First-principles data

formula, space group, measured, theory, calculated Eg [eV]
Ag2HgI4, "P-4m2, No. 115", "Ag2HgI4 (I-4): band gap 2.45 eV (nanostructure, diffuse reflectance)", HSE06, 2.05
CaScReH6, "F-43m, No. 216", -, r²SCAN, 2.02
NaHTe, "R3m, No. 160", -, HSE06, 2.83
K2BaBr4, "I-42d, No. 122", -, HSE06, 5.69
Na2ZnSnS4, I-42m, "Na2ZnSnS4 (tetragonal, I-4): band gap 3.1 eV", r2SCAN+rVV10, 2.55
CsSrPS4, "Pnma, No. 62", -, DD-r2SCANH with spin-orbit coupling, 4.80
Zr3SnO8, I-42m, -, r²SCAN, 4.46
KAgNb2O6, R3, -, HSE06, 3.60
LiC3, "P6/mmm, No. 191", -, r²SCAN, 0.00
Lu2Cu2HgSe5, "R3m, No. 160", -, HSE06, 1.42
Sr2BiScO6, "R-3, No. 148", -, r²SCAN, 2.71
Cs2KAlP2, "Ibam, No. 72", -, r2SCAN+rVV10, 1.52
NaSeO2F, "Cc, No. 9", -, HSE06, 4.02
NaRaP, "P6_3/mmc, No. 194", -, HSE06, 1.42
Rb3PO4, "P2_13, No. 198", -, HSE06, 5.64
AuZnGe, "F-43m, No. 216", -, r²SCAN, 0.00